DFT results

Q: What does SevenNet-l3i5+D3(BJ) (machine-learned potential) give for Se_N (next to 3 Si) in Ge3Si3N8 (R3, rhombohedral) (1 in 16)?
A: The substitutional energy is 4.0 eV.

Task: estimate the PBE+D3(BJ) result for 1T-hafnium disulfide.
Answer: atomic volume 22 Å3/atom

Task: estimate the GGA-PBEsol result for neutral V_Sr (next to 3 Ba and 9 Sr) in BaSr4 (R-3m, rhombohedral) (35-atom cell).
Answer: mean outward displacement of first-shell atoms from the defect site -0.024 Å and maximum host-atom displacement 0.052 Å

Q: What does r2SCAN meta-GGA give for the (100) surface of GeSi5 (Imm2) (5.8 Å film, hydrogen-capped)?
A: The excess energy per unit surface area vs. the bulk and free H2 molecules is 0.171 J m⁻².

Task: estimate the GGA-PBEsol result for the (110) surface of Sc2YN3 (I4/mmm) (9.3 Å film).
Answer: theoretical bandgap energy 0.0 eV

When Na3Bi (6-layer polytype, P63/mmc) is measured, the band gap is 0.07 eV (film, 3 layers, 4.5 K, scanning tunnelling spectroscopy).
Task: estimate the HSEsol result for the (0001) facet of hexagonal sodium bismuthide (P63/mmc, hexagonal) (4.8 Å film).
Answer: theoretical minimum direct energy gap 0.615 eV

Task: estimate the DFT-LDA result for the (010) facet of Ga4AlAs5 (Cm, monoclinic) (6.0 Å film).
Answer: avg. NN distance rNN 2.430 Å, geometric slab thickness excluding atomic radii 4.466 Å and closest atom–atom distance 2.415 Å

Q: What does GGA-PBE give for the (10-11) facet of PdNi (R-3m, rhombohedral) (9.3 Å film)?
A: The total magnetic moment per atom is 0.5 Bohr magnetons per atom.

As measured, bulk InS (orthorhombic, Pnnm) has a smallest direct gap of 2.58 eV (single crystal, 10 K, optical absorption).
Task: estimate the DFT-LDA result for a sheet of InS (P-6m2) (2 layers).
Answer: theoretical minimum direct energy gap 1.234 eV

Q: What does PBE+rVV10L give for SnBiSbTe4 (R3m)?
A: The theoretical bandgap energy is 0.2 eV.

Task: estimate the GGA-PBE result for a neutral Pt-on-Zr antisite in ZrPtSi (Pnma) (24-atom cell).
Answer: theoretical HOMO-LUMO gap 0.000 eV

Task: estimate the GGA-PBE result for the (001) facet of manganese monogermanide (P213, cubic) (7.1 Å film).
Answer: WF 4.3 eV

Q: What does GGA-PBEsol give for ScGaSb2 (R-3m, rhombohedral)?
A: The unit-cell parameter a is 3.878 Å and the unit-cell parameter c is 22.07 Å.

Task: estimate the rigid-ion Morse (force field) result for Zn4SnGe3O12 (Cm, monoclinic) (remark: doubtful: the cell and its end members may not have kept one structure).
Answer: excess enthalpy over a mechanical mixture of Ibam ZnGeO3 and Ibam ZnSnO3 6.517 meV/atom

Q: What does PBE+D3(BJ) give for a two-dimensional structure of BVCGe (R3m, rhombohedral) (1 layer) (remark: doubtful)?
A: The WF is 6.1 eV.

Q: What does DFT-LDA give for the (10-10) facet of InAlO3 (P63/mmc, hexagonal) (8.5 Å film)?
A: The valence band maximum below the vacuum level is 6.1 eV.

Q: What does GGA-PBEsol give for neutral V_Ga in InGa2As2Sb (Cm, monoclinic) (under -1% of biaxial strain in the (001) plane (on the ordered crystal's own axes), 30-atom cell)?
A: The mean outward displacement of first-shell atoms from the defect site is -0.335 Å and the maximum host-atom displacement is 0.651 Å.

Task: estimate the LAK result for a two-dimensional structure of MoAsF (R3m, rhombohedral) (3 layers) (remark: doubtful).
Answer: CBM depth below vacuum 5.0 eV

Task: estimate the DFT-LDA result for a two-dimensional structure of Hf2ZrS6 (P-31m, trigonal) (1 layer).
Answer: CBM depth below vacuum 5.5 eV

Task: estimate the GGA-PBE result for Hf3ZrO8 (I-42m, tetragonal) (remark: doubtful).
Answer: avg. NN distance rNN 2.064 Å

Q: What does GGA-PBEsol give for the (11-20) facet of Ga3PAsSb (P3m1, trigonal) (8.1 Å film)?
A: The valence band maximum below the vacuum level is 4.9 eV.

Q: What does PET-OMAD-S (machine-learned potential) give for Hf2CN (P4/mmm, tetragonal)?
A: The θD from the mean sound velocity is 515.2 K.

Q: What does GGA-PBEsol give for CoAuSb4 (P2/m)?
A: The density of states within about 0.2 eV of the Fermi energy is 0.418 states/eV per atom, the arithmetic mean of the Voigt and Reuss shear moduli is 42.73 GPa and the Hill-averaged Young's modulus is 111.8 GPa.

As measured, ZnTe (phase not stated) has an ionisation energy of 5.76 eV (photothreshold).
Task: estimate the PW91 result for the (10-10) surface of wurtzite ZnTe (P63mc) (11.3 Å film).
Answer: valence band maximum below the vacuum level 5.3 eV

Q: What does HSE03 give for the (001) facet of rutile hafnium oxide (6.4 Å film)?
A: The valence band maximum below the vacuum level is 7.4 eV.

Q: What does GGA-PBE give for neutral V_La (site 1 of 3) in La3YO6 (P3m1, trigonal) (30-atom cell)?
A: The mean outward displacement of first-shell atoms from the defect site is 0.378 Å and the maximum host-atom displacement is 0.944 Å.

Q: What does HSE06 hybrid DFT give for Hf2N2Se (P-3m1, trigonal)?
A: The theoretical minimum direct energy gap is 2.818 eV.

Task: estimate the DFT-LDA result for Hg_Al in B2 ruthenium aluminide (1 in 16).
Answer: density of states within about 0.4 eV of the Fermi energy 0.736 states/eV per atom

Task: estimate the GGA-PBEsol result for Y2AlSnSi2 (C2/m).
Answer: atomic volume 21 Å3/atom

Task: estimate the GGA-PBEsol result for the (010) facet of PdNi3 (P21/m, monoclinic) (5.4 Å film).
Answer: avg. NN distance rNN 2.419 Å, geometric slab thickness excluding atomic radii 3.808 Å and closest atom–atom distance 2.373 Å

Q: What does r2SCAN meta-GGA give for AgSbS3 (C2/m)?
A: The mean Sb–neighbor distance (4 nearest neighbors) is 2.375 Å.

Q: What does GGA-PBEsol give for neutral V_Ta (site 3 of 4) in Ta5NbN6 (Cm, monoclinic) (24-atom cell, from the pure elements)?
A: The defect formation enthalpy ΔHf is 4.7 eV.